formula  space group  case  functional  remark  maximum zone-center phonon frequency (no LO-TO splitting) [cm-1]  lab value
C8Si7Sn  R3m  -  PET-OMAD-S (machine-learned potential)  without LO-TO splitting  896  -
2H delafossite cuprous aluminate  -  -  PBEsol  without LO-TO splitting  834  CuAlO2 (delafossite, R-3m): highest zone-centre phonon = 767 cm⁻¹ (powder, Raman spectroscopy)
BaAu2Se2  I4/mmm  -  PET-OMAD-S (machine-learned potential)  without LO-TO splitting  156  -
AlGaN2  P3m1  biaxially strained by +0.75% in the (11-20) plane  PBE  without LO-TO splitting  673  -
Bi2Ge2SeTe4  Cm  -  MACE-MPA-0 (machine-learned potential)  without LO-TO splitting  158  -
CdZn3O4  P-4m2  -  MACE-MPA-0 (machine-learned potential)  without LO-TO splitting  510  -
dhcp aluminum  -  -  PBEsol  without LO-TO splitting  322  -
Mo2SSe2Te  P3m1  -  PBE+D3(BJ)  without LO-TO splitting  424  -
SrAuAs  P63/mmc  +3% biaxial strain in the (10-10) plane, other dimensions held  PBE  without LO-TO splitting  132  -
GaAlP2  R3m  at 0.5 GPa  PBE  without LO-TO splitting  429  -
HfN2Zr  P-6m2  -  PET-MAD-S 1.6 (machine-learned potential)  without LO-TO splitting  648  -
MoO12W3  P4/mmm  -  PBEsol  without LO-TO splitting  1020  -
S3Sn4Te  R-3m  -  PBEsol  without LO-TO splitting  219  -
AlIn3N3Sb  R3m  -  MACE-MPA-0 (machine-learned potential)  without LO-TO splitting  538  -
As5In8P3  Pm  -  PET-OMat-S+D3(BJ) (machine-learned potential)  without LO-TO splitting  314  -
tantalum phosphide (TaP)  I4_1md  shear strain of +2.25% between the [100] and [001] directions  PBE  without LO-TO splitting  404  unstrained TaP (I41md): highest zone-centre phonon = 411 cm⁻¹ (single crystal, Raman at room temperature)
Ti2N  P-3m1  -  PBEsol  without LO-TO splitting  592  -
ReO3-type tungsten(VI) oxide  -  ε_[001] = -2%, uniaxial  rev-vdW-DF2  without LO-TO splitting  663  -
α-LiFeO2-type lithium indium oxide  -  biaxially strained by -2.4% in the (001) plane  PBEsol  without LO-TO splitting  612  -
LiPO3  R3m  -  PBE+D3(BJ)  without LO-TO splitting  1265  -
hexagonal gallium nitride  -  biaxially strained by +4.5% in the (0001) plane  PBE  without LO-TO splitting  625  unstrained GaN (P63mc): highest zone-centre phonon = 692 cm⁻¹ (300 K, inelastic x-ray scattering)
CdTe2Zn  P3m1  -  PET-OMAD-S (machine-learned potential)  without LO-TO splitting  176  -
LiNaClBr  R3m  +3% biaxial strain in the (0001) plane  PBEsol  without LO-TO splitting  288  -
rock-salt tin(II) telluride  Fm-3m  biaxially strained by -1% in the (110) plane  PBEsol  without LO-TO splitting  47  unstrained SnTe (rock salt, Fm-3m): zone-centre TO phonon = 3.2 meV (4 K)